Calculated properties

crystal; symmetry; system; method; remark; calculated smallest direct gap [eV]; observed
monoclinic SnSi2O6; C2, No. 5; -1% [100] uniaxial strain; PBE; -; 3.419; -
monoclinic NaHS; P2_1/m, No. 11; +1.8% [001]/[010] shear strain; GW (G0W0 from PBE); -; 5.309; -
rhombohedral Sc3GaO6; R3, No. 146; +0.5% biaxial strain parallel to (0001); WC; -; 4.322; -
triclinic SnCdSiGeO7; P1, No. 1; [010] axis strained by +2.4%, remaining dimensions unchanged; mBJ; -; 4.245; -
trigonal AgSbSe2; P3m1, No. 156; -; HSE06@PBE; -; 0.891; -
monoclinic ScLuSi2O7; C2/c, No. 15; -; HSE06; -; 6.507; -
trigonal Mo2Se3Te; P3m1, No. 156; +0.5% [11-20] uniaxial strain; vdW-DF-C09; -; 1.042; Mo2Se3Te (alloy, P63/mmc): optical gap = 1.42 eV (1 layer, photoluminescence peak)
tetragonal WSnO5; I4mm, No. 107; -; PBE; -; 2.125; -
tetragonal ZrO2; P4_2/nmc, No. 137; +0.75% [110] uniaxial strain; LDA; -; 3.961; ZrO2 (tetragonal, P42/nmc): smallest direct gap = 5.87 eV (film, nanostructure, 5 nm layers in Al2O3 nanolaminate, Al2O3 absorption subtracted, optical transmission and reflection)
tetragonal Pb2Na2Cl3I3; P-4m2, No. 115; pressure: 1 GPa; PBE0@PBE; -; 3.542; -
10H-ZnS; -; -; HSE06@PBE; -; 3.336; ZnS (zincblende, F-43m): band gap = 3.8 eV (direct)
trigonal BAlAsSb; P3m1, No. 156; -; RPBE; -; 0.844; -
cubic perovskite CaCsF3; Pm-3m, No. 221; -; GW (G0W0 from PBE); -; 10.53; -
orthorhombic TiSiO4; Cmmm, No. 65; -; r2SCANh; -; 2.328; -
orthorhombic Sn3Ge3Si4; Imm2, No. 44; -; LAK; doubtful: the gap is so narrow that the bands may be crossed or inverted; 0.068; -
rhombohedral ZnMg3Se4; R-3m, No. 166; -; rev-vdW-DF2; -; 1.008; -